First-principles data

| formula | space group | functional | cell volume per atom [Å3/atom] | experimental value |
|---|---|---|---|---|
| Ba | Fm-3m | LDA | 53.8 | Ba (Im-3m): volume 62.50 Å³/atom (5 K, diffraction) |
| orthorhombic Sn3ZnO4 | Pmm2, orthorhombic | r2SCAN+D3(BJ) | 17.0 | - |
| orthorhombic NbMo2WSe8 | Pmm2, orthorhombic | GFN1-xTB (tight binding) | 18.9 | - |
| orthorhombic ordered Sn0.5Ge0.5 | Pmna, orthorhombic | r2SCAN | 28.7 | - |
| orthorhombic ordered Ni2Ge0.5Si0.5 | Pmn2_1, orthorhombic | PET-OMat-S (machine-learned potential) | 11.4 | - |
| monoclinic ordered Sn0.25Ge0.75Te0.25Se0.75 | Pm, monoclinic | rVV10 | 27.4 | - |
| monoclinic ordered Hf0.5Ti0.5Si2 | P2/c, monoclinic | PBE | 15.2 | - |
| monoclinic ordered LiGa0.5Al0.5O2 | C2/m, monoclinic | PBEsol | 8.5 | - |
| tetragonal ordered W0.5Mo0.5GeSi | P4mm, tetragonal | PBE | 14.5 | - |
| trigonal TaWN2 | P3m1, trigonal | SevenNet-l3i5 (machine-learned potential) | 12.5 | - |
| omega-Zr | - | PBEsol | 22.2 | Zr (Im-3m): volume 23.72 Å³/atom (diffraction) |
| alpha-quartz GeO2 | P3_221, trigonal | PBE | 14.4 | volume 13.53 Å³/atom (diffraction) |